Calculated properties

Hg2Mg3SSe4 (space group R3m), +2.4% uniaxial strain along [0001], other dimensions held
functional: DFT-HSE06
theoretical smallest direct gap: 0.990 eV
energy relative to the unstrained cell: 3.991 meV/atom
uniaxial stress, positive in tension: 1.982 GPa

Ga1 In5 P4 Sb2 (space group Pmm2), biaxially strained by +0.8% in the (010) plane
functional: DFT-HSE06
theoretical smallest direct gap: 0.459 eV

Mg1 Pb2 S1 Se1 Te1 (space group Cm)
functional: r2SCANh
theoretical smallest direct gap: 1.169 eV

Cd2 Mg1 O3 (space group P3m1)
functional: GW (G₀W₀@HSE06)
theoretical smallest direct gap: 1.363 eV

AgAlSe2 (space group P-4m2), -1.5% biaxial strain in the (001) plane
functional: DFT-HSE06
theoretical smallest direct gap: 1.891 eV
median energy of the optical transitions: 6.695 eV
energy relative to the unstrained cell: 2.369 meV/atom
mean in-plane stress, positive in tension: -1.062 GPa
observed: unstrained AgAlSe2 (chalcopyrite, I-42d): band gap = 2.55 eV

zinc orthosilicate (space group I-42d)
functional: HSE06@PBE
theoretical smallest direct gap: 4.747 eV
observed: Zn2SiO4 (willemite, R-3): band gap = 5.4 eV

O4 Pt1 Se1 (space group Cmcm)
functional: evGW@r2SCAN
theoretical smallest direct gap: 1.578 eV

ordered Hg0.4Mg0.6Se0.8Te0.2 (space group Imm2)
functional: DFT-PBEsol
theoretical smallest direct gap: 0.363 eV

CsNa2BiSe4 (space group I-42m)
functional: SCAN+rVV10
theoretical smallest direct gap: 0.929 eV

Ac1 Li3 Sb2 (space group P-3m1)
functional: DFT-r2SCAN
theoretical smallest direct gap: 1.084 eV

C4H6 (space group C2/m)
functional: HSE06+D3(BJ)
theoretical smallest direct gap: 6.291 eV

gallium monosulfide (space group R-3m), P = 4 GPa
functional: r2SCANh
theoretical smallest direct gap: 2.844 eV
observed: GaS (3-layer polytype, R-3m): band gap = 2.55 eV (film, room-temperature photoluminescence)

Ba4 Mg1 O5 (space group I4/m)
functional: BLYP
theoretical smallest direct gap: 2.494 eV

O3 Pb1 Ru1 (space group P21/m)
functional: DFT-HSE06
theoretical smallest direct gap: 1.362 eV
shear modulus (Hill average): 34.77 GPa
Young's modulus (Hill average): 89.97 GPa
Poisson's ratio (Hill average): 0.294
longitudinal speed of sound in a polycrystal: 3.679 km/s
transverse speed of sound in a polycrystal: 1.988 km/s

Ca1 Cs2 S4 Zn2 (space group C2/m), ε = +2% along [010], all other strain components zero
functional: DFT-r2SCAN
theoretical smallest direct gap: 3.064 eV

ordered In0.4Ga0.4Al0.2Sb (space group C2221), biaxially strained by -0.5% in the (001) plane
functional: DFT-HSE06
theoretical smallest direct gap: 0.764 eV

double perovskite LiLa2NbO6
functional: DFT-HSE06
theoretical smallest direct gap: 5.171 eV

O10 Sr4 Zr3 (space group I4/mmm)
functional: M05-2X
theoretical smallest direct gap: 8.521 eV

ordered In0.4Ga0.6P0.8Sb0.2 (space group Cm), [010] axis strained uniaxially by +1.2%
functional: DFT-HSE06
theoretical smallest direct gap: 1.484 eV

Bi1 In1 Pb2 S5 (space group Cmc21)
functional: GAM
theoretical smallest direct gap: 1.949 eV

C7H6N2 (space group P21), at 0.5 GPa
functional: DFT-r2SCAN
theoretical smallest direct gap: 3.724 eV

Hf1 S1 Se5 Sn2 (space group P3m1)
functional: B3PW91
theoretical smallest direct gap: 2.022 eV

C10H12N2O8Te2 (space group P-1)
functional: HSE06+D3
theoretical smallest direct gap: 4.302 eV

As4S3Te3 (space group Cm)
functional: rev-vdW-DF2
theoretical smallest direct gap: 0.528 eV